Nb<sub>3</sub>Rh (space group Fm-3m) | mBEEF | volume: 16.4 Å3/atom; vs measured: Nb3Rh (Pm-3n): volume = 16.73 Å³/atom (diffraction)